GaIn2N3 (space group Cmc21) by r2SCAN+rVV10 → mass per unit volume 6.79 g/cm³, decomposition energy ΔE_d (compound minus competing phases) 12 meV/atom, E_coh 4.11 eV atom⁻¹
OsTh4CSb2 (space group P-3m1) by DFT-r2SCAN → magnetization M 0.00 μB/atom
GaTlO3 (space group P63/mmc) by DFT-r2SCAN → magnetization M 0.00 μB/atom
Nb19Ge5 (space group P2/m), (101) surface by DFT-r2SCAN → γ_surf 2.25 J m⁻²
ReW (112) (space group P4/nmm) by DFT-PBEsol → γ_surf 3.51 J m⁻²
Ti2SiC (20-21) (space group P63/mmc) by DFT-r2SCAN → γ_surf 2.12 J m⁻²
SnP2O7 (space group P63/m) by an optimally tuned hybrid with spin-orbit coupling → calculated band gap 8.42 eV
Rh9La3SiB5 (space group P-62m) by DFT (LDA) → atomic volume 13.6 A^3/atom
NaLi2NiBe2Ga4As4 (space group R-3m) by DFT-PBEsol → elastic shear modulus 35 GPa, E 86 GPa
SnBaTl2Te4 (space group I-42d) by r2SCAN+rVV10 → mass per unit volume 6.52 g/cm³, decomposition energy ΔE_d (compound minus competing phases) 26 meV/atom, E_coh 3.29 eV atom⁻¹, electronic density of states at the Fermi level N(E_F) 0.01 per eV per atom
SiO4S (space group P21/c), gap: G0W0 by the Bethe-Salpeter equation (on r2SCAN's bands, from G0W0's gap) → calculated optical gap (first bright exciton, based on the G₀W₀ band gap) 5.96 eV
Cs2Te2S (space group Pnma) by DFT-r2SCAN → elastic shear modulus 6 GPa, E 15 GPa
SnGeO3 (space group R-3) by DFT-r2SCAN → elastic shear modulus 27 GPa, E 65 GPa
CoNi6Pd (space group Fm-3m) by DFT-r2SCAN → formation energy per atom 0.03 eV atom⁻¹
ordered Hf0.875Zr0.125O2 (space group P1) by DFT-r2SCAN → mass per unit volume 9.90 g/cm³, decomposition energy ΔE_d (compound minus competing phases) 20 meV/atom, E_coh 7.76 eV atom⁻¹
CaSiTeO6 (space group P312) by DFT-r2SCAN → elastic shear modulus 71 GPa, E 180 GPa
Cs2Ge11 (space group Ama2), no spin by DFT-r2SCAN → calculated smallest valence-to-conduction band separation at the same k-point 0.19 eV
Al2Cu (space group Immm) by DFT-r2SCAN → elastic shear modulus 35 GPa, E 96 GPa; vs experiment: Al2Cu (I4/mcm): shear modulus 41.4 GPa (4.2 K, ultrasonic pulse-echo), Young's modulus 103 GPa
CdBr (space group P63/mmc), temperature: 600, bands: hse06, carriers: holes, doping: 19 by strained cells' levels (r2SCAN, without spin-orbit coupling) → DP constant for holes 1.2 eV
ordered Hf0.5Zr0.5N (100) (space group I41/amd) by DFT-r2SCAN → WF 2.16 eV
ordered GeSe0.75S0.25 (space group P-1) by TASK → TASK-calculated energy separation between the lowest direct gap and the fundamental gap 0.00 eV
TaSc2B6 (11-26) (space group P6/mmm) by DFT-r2SCAN → WF 3.81 eV
SnSc3B (space group Pm-3m) by DFT-PBEsol → mass per unit volume 4.50 g/cm³, decomposition energy ΔE_d (compound minus competing phases) 26 meV/atom, electronic density of states at the Fermi level N(E_F) 0.29 per eV per atom
TlCs2P7 (11-1) (space group Cc) by r2SCAN+rVV10 → γ_surf 0.18 J m⁻²